{"compound": "monoclinic ordered Hf₀.₇₅Zr₀.₂₅Se₁.₂₅Te₀.₇₅", "space_group": "#6", "method": "PET-MAD-S 1.6+D3(BJ) (machine-learned potential)", "B_0 [GPa]": 30}
{"compound": "rhombohedral calcium magnesium sulfide (CaMgS₂)", "space_group": "#166", "method": "PBEsol", "min. optical phonon freq. at Γ (imag. as negative) [1/cm]": 175.1}
{"compound": "orthorhombic tantalum vanadium oxide (TaVO₄)", "space_group": "#65", "system": "constrained to the TaNbO₄ lattice", "method": "r²SCAN+rVV10", "DOS near E_F (about ±0.2 eV) [states/eV per atom]": 0.279, "spin polarization near the Fermi level [%]": 90.37, "largest on-site spin moment [μB]": 1.815}
{"compound": "trigonal Ga₃P₂Sb", "space_group": "#156", "system": "under biaxial strain of -3% in the (0001) plane", "method": "PBEsol", "cell volume per atom [A^3/atom]": 21.8}
{"compound": "ordered Sb₂Se₂.₅S₀.₅", "system": "atomically thin sheet, +1.6% in-plane uniaxial strain perpendicular to the shortest lattice vector, other dimensions fixed", "method": "PET-OMat-S (machine-learned potential)", "strain energy per atom [meV/atom]": 0.344, "in-plane uniaxial stress (+ tensile, − compressive) [N/m]": 0.199}
{"compound": "GeSi5", "space_group": "Imm2", "method": "PBE", "enthalpy of formation [eV atom⁻¹]": 0.01}
{"compound": "orthorhombic platinum vanadium niobium oxide (Pt₄V₂Nb₂O₁₃)", "space_group": "#44", "method": "PBE+U", "cell parameter a [Å]": 5.992, "lattice parameter b [Å]": 9.468, "c-axis lattice parameter [Å]": 12.02}
{"compound": "rhombohedral zirconium ruthenium niobium nitride (Zr₂RuNb₂N₅)", "space_group": "#160", "method": "PET-OMAD-S (machine-learned potential)", "cell volume per atom [A^3/atom]": 10.7}
{"compound": "orthorhombic lead tin titanium oxide (Pb₂SnTiO₆)", "space_group": "#25", "method": "PBEsol", "crystallographic density D_x [g cm⁻³]": 8.547, "nearest-neighbor distance averaged over all atoms [Å]": 2.048, "cell parameter a [Å]": 3.998, "lattice parameter b [Å]": 7.935, "c-axis lattice parameter [Å]": 4.146, "mean distance between the tin site and the 6 closest atoms [Å]": 2.053}
{"compound": "Sc3GaAlN5", "space_group": "I4mm", "system": "+1.5% biaxial strain in the (001) plane", "method": "r2SCAN", "hole effective mass (harmonic mean over directions) [m0]": 0.346, "strain energy per atom [meV/atom]": 5.609, "average in-plane normal stress (+ tensile, − compressive) [GPa]": 5.680}
{"compound": "Cu2InAlO4", "space_group": "P-3m1", "method": "SevenNet-0+D3(BJ) (machine-learned potential)", "min. optical phonon freq. at Γ (imag. as negative) [1/cm]": 36.48}
{"compound": "hexagonal gallium nitride (GaN)", "space_group": "#194", "system": "P = 4.5 GPa", "method": "LDA (VWN)", "theoretical minimum direct energy gap [eV]": 1.624, "experimental value": "GaN (wurtzite, P63mc) at ambient pressure: band gap 3.4 eV (at Γ)"}
{"compound": "InVTe4", "space_group": "P-6m2", "method": "vdW-DF-cx", "magnetic moment [Bohr magnetons per atom]": 0.22}
{"compound": "vacancy-ordered double perovskite Cs₂SnBr₆", "method": "LDA", "cell volume per atom [A^3/atom]": 31.9}
{"compound": "rhombohedral calcium niobium oxide (CaNb₂O₆)", "space_group": "#146", "system": "constrained to the PbNb₂O₆ lattice", "method": "HSE06@PBE", "theoretical E_gap [eV]": 5.00}
{"compound": "orthorhombic Sb", "space_group": "#64", "system": "P = 2 GPa", "method": "PBE+D3(BJ)", "DOS near E_F (about ±0.4 eV) [states/eV per atom]": 0.335}
{"compound": "orthorhombic SnSi₂O₆", "space_group": "#21", "system": "constrained to the GeSi₂O₆ lattice", "method": "mBJ", "theoretical E_gap [eV]": 5.57}
{"compound": "rhombohedral ordered Rb₀.₅Li₀.₅NbO₃", "space_group": "#146", "method": "WC", "enthalpy of formation [eV atom⁻¹]": -2.64}
{"compound": "monoclinic Hf₂ZrSe₄Te₂", "space_group": "#12", "method": "PBE+D3(BJ)", "shortest bond length from Se to its first coordination sphere [Å]": 2.659, "longest center-to-vertex distance in the Se coordination polyhedron [Å]": 2.692}
{"compound": "spinel ZnIn₂O₄", "space_group": "#227", "method": "SevenNet-0 (machine-learned potential)", "speed of sound (longitudinal, polycrystalline) [km s⁻¹]": 5.566, "transverse wave speed c_T in a polycrystalline solid [km s⁻¹]": 2.730, "Θ_D (elastic) [K]": 385.7}
{"compound": "cubic perovskite CsCaF₃", "method": "PBEsol", "cell volume per atom [A^3/atom]": 18.1}
{"compound": "rhombohedral lutetium silver nickel oxide (LuAgNi₆O₈)", "space_group": "#148", "method": "PBE+U", "magnetic moment [Bohr magnetons per atom]": 0.00}
{"compound": "orthorhombic ordered Cd₀.₅Mg₀.₅BrI", "space_group": "#25", "method": "PBE+D3(BJ)+SOC", "remark": "doubtful", "hole effective mass (harmonic mean over directions) [m0]": 0.770}
{"compound": "ZnInAlS4", "space_group": "I-4", "method": "PET-MAD-S 1.6+D3(BJ) (machine-learned potential)", "cell volume per atom [A^3/atom]": 21.9}
{"compound": "CaSi6N8", "space_group": "Imm2", "method": "PET-OMat-S (machine-learned potential)", "remark": "without LO-TO splitting", "highest Γ-point phonon frequency [1/cm]": 1074}
{"compound": "tetragonal RbAsTe₂", "space_group": "#127", "system": "constrained to the KAsTe₂ lattice", "method": "LDA", "DOS near E_F (about ±0.2 eV) [states/eV per atom]": 0.664}
{"compound": "cubic intermetallic LiTiAg₂", "space_group": "#225", "method": "PBEsol", "DOS near E_F (about ±0.2 eV) [states/eV per atom]": 0.994, "average Fermi velocity [10⁵ m/s]": 2.958}
{"compound": "tetragonal ordered Ga₀.₅In₀.₅YN₂", "space_group": "#123", "method": "LDA", "theoretical E_gap [eV]": 0.00}
{"compound": "molybdenum zirconium tantalum selenide (MoZrTaSe₆)", "system": "atomically thin sheet", "method": "PBE", "spin polarization near the Fermi level [%]": -6.73, "largest on-site spin moment [μB]": 0.768}
{"compound": "hexagonal MoReS₂Se₂", "space_group": "#187", "system": "uniaxially strained by +1.5% along [11-20], zero transverse strain", "method": "PBE+D3(BJ)", "DOS near E_F (about ±0.2 eV) [states/eV per atom]": 0.420, "strain energy per atom [meV/atom]": 2.038, "tension-positive uniaxial stress [GPa]": 2.546}
{"compound": "Pr2CuO4", "space_group": "I4/mmm", "system": "-2% uniaxial strain along [100]", "method": "PBEsol", "remark": "doubtful: the reference from which the result counts may be unsound", "strain energy per atom [meV/atom]": 1.447}
{"compound": "corundum-type In2O3", "space_group": "R-3c", "method": "PBEsol", "cell parameter a [Å]": 5.518, "c-axis lattice parameter [Å]": 14.55, "crystallographic density D_x [g cm⁻³]": 7.210, "nearest-neighbor distance averaged over all atoms [Å]": 2.133, "shortest interatomic distance involving In [Å]": 2.133, "experimental value": "a = 5.483, c = 14.493 Å (powder XRD), density 7.31 g/cm³ (rhombohedral)"}